{"formula": "HfPtSn", "sg": "F-43m", "case": "on the lattice of TiPtSn", "xc": "GW (G₀W₀@PBE)", "computed minimum vertical band gap [eV]": 2.513}
{"formula": "Ga3InN4", "sg": "I4/mmm", "xc": "MACE-MPA-0 (machine-learned potential)", "remark": "without LO-TO splitting", "highest Γ-point phonon frequency [cm^-1]": 568}
{"formula": "Ta3Nb2VN6", "sg": "P3", "case": "+2.4% biaxial strain in the (0001) plane, other dimensions held", "xc": "r2SCAN", "electronic density of states near the Fermi level (within about 0.4 eV) [states/eV per atom]": 0.146, "strain energy Es [meV atom⁻¹]": 28.11, "average in-plane stress (σxx + σyy)/2 (tensile > 0) [GPa]": 16.12}
{"formula": "Tl₂ClBr", "sg": "P4/mmm", "xc": "SevenNet-0 (machine-learned potential)", "C44 [GPa]": 4.01}
{"formula": "Ag", "xc": "rSCAN", "mean atomic volume [Å3/atom]": 17, "experiment": "volume 16.87 Å³/atom (diffraction)"}
{"formula": "Pb₄Se₃Te", "sg": "C2/m", "xc": "PBE", "computed minimum vertical band gap [eV]": 0.222}
{"formula": "2H-SiC", "case": "ε = -3% along [1-100], all other strain components zero", "xc": "GW (G₀W₀@LDA)", "computed minimum vertical band gap [eV]": 5.037, "experiment": "unstrained SiC (3C, F-43m): smallest direct gap 6.0 eV (298 K)"}
{"formula": "B₆P", "sg": "R-3m", "xc": "WC", "mean atomic volume [Å3/atom]": 9}
{"formula": "YScAlInN₄", "sg": "Cm", "case": "under uniaxial strain of -1.2% in the [001] direction", "xc": "PBE", "computed band gap [eV]": 1.4}
{"formula": "Si", "xc": "EDIP (force field)", "relative energy E_rel (reference: I-43m structure) [meV atom⁻¹]": -180.8}
{"formula": "InAlPSb", "sg": "R3m", "case": "(0001) plane strained biaxially by -1%", "xc": "r2SCAN", "remark": "without LO-TO splitting", "highest Γ-point phonon frequency [cm^-1]": 418}
{"formula": "CuSnO₂", "sg": "P4mm", "xc": "LDA", "remark": "doubtful: it relaxed to a cell whose proportions differ from the given one's by over 8%", "formation enthalpy [eV atom⁻¹]": -1.0}
{"formula": "In3GaN4", "sg": "C2/m", "case": "-1.6% biaxial strain in the (001) plane", "xc": "GFN1-xTB (tight binding)", "mean atomic volume [Å3/atom]": 13}
{"formula": "ZnGa₂SiO₆", "sg": "I4/m", "case": "using the ZnIn₂SiO₆ cell parameters", "xc": "r2SCAN+D3(BJ)", "computed minimum vertical band gap [eV]": 0.631}
{"formula": "InGa₂AlSe₆", "sg": "R3", "case": "ε = -3% along [0001], all other strain components zero", "xc": "PBEsol", "computed band gap [eV]": 0.0}
{"formula": "HfSi3C4", "sg": "P3m1", "xc": "HSEsol", "computed band gap [eV]": 1.6}
{"formula": "Y₃GaP₄", "sg": "Pm-3m", "xc": "PBEsol", "remark": "without LO-TO splitting", "highest Γ-point phonon frequency [cm^-1]": 304}
{"formula": "SnGeSeTe", "case": "2D sheet, uniaxially strained by +3% along a shortest lattice vector", "xc": "LDA", "remark": "doubtful", "E_vac − E_CBM [eV]": 4.3}
{"formula": "GeSiO₄", "sg": "Cmmm", "case": "(100) in-plane biaxial strain of +1%, no out-of-plane cell relaxation", "xc": "PBE", "ε(0)": 15}
{"formula": "VCr₃Si₄", "sg": "R3", "case": "(0001) plane strained biaxially by +2.4%", "xc": "PBEsol", "computed band gap [eV]": 0.0}
{"formula": "TiTa2NbRu4", "sg": "Cmmm", "case": "at 8 GPa", "xc": "PBE", "longest Ru bond length in the first coordination shell [Å]": 3.270, "volumetric strain [%]": -3.078}
{"formula": "HfZrO4", "sg": "Pmmn", "case": "+2% biaxial strain in the (001) plane", "xc": "vdW-DF-cx", "remark": "doubtful", "hole effective mass (harmonic mean over directions) [mₑ]": 1.374}
{"formula": "ZrTi7N4", "sg": "Amm2", "case": "-2% uniaxial strain along [001]", "xc": "PBE", "electronic density of states near the Fermi level (within about 0.4 eV) [states/eV per atom]": 0.529, "strain energy Es [meV atom⁻¹]": 5.857, "applied uniaxial stress (σ > 0 for tension) [GPa]": -7.454}
{"formula": "HfTiO₄", "sg": "Cm", "xc": "r2SCAN", "mean atomic volume [Å3/atom]": 13}